NbCoCu [#74], uniaxial [001] strain of +1.2% by PET-OMat-S (machine-learned potential) -> volume 13.4 Å³ per atom
β-MnO2 [P42/mnm], -0.5% biaxial strain in the (001) plane by DFT (PBEsol) -> volume 9.0 Å³ per atom [experimental value: unstrained MnO2 (P42/mnm): volume 9.25 Å³/atom (diffraction)]